CoTiV2 (Immm, orthorhombic); GGA-PBEsol; volume: 12.8 Å³ per atom
CsH3Zn (Pm-3m, cubic); GGA-PBEsol; volume: 13.0 Å³ per atom
S2Sc2Se (R-3m, rhombohedral); r²SCAN+D3(BJ); volume: 22.3 Å³ per atom
AgAlCuMn (F-43m, cubic), -2% equibiaxial strain in (001); MACE-MPA-0 (machine-learned potential); volume: 14.8 Å³ per atom
FeNi14Pt (Amm2, orthorhombic), -2.25% equibiaxial strain in (100); EAM (force field); volume: 10.7 Å³ per atom
Kr (Fm-3m); rVV10; volume: 42.3 Å³ per atom
Ag2BeSnTe4 (Ama2, orthorhombic); MACE-MPA-0 (machine-learned potential); volume: 31.3 Å³ per atom
O3Sb2 (P63mc, hexagonal); GGA-PBEsol; volume: 13.5 Å³ per atom [measured: O3Sb2 (Fd-3m): volume 17.34 Å³/atom (diffraction)]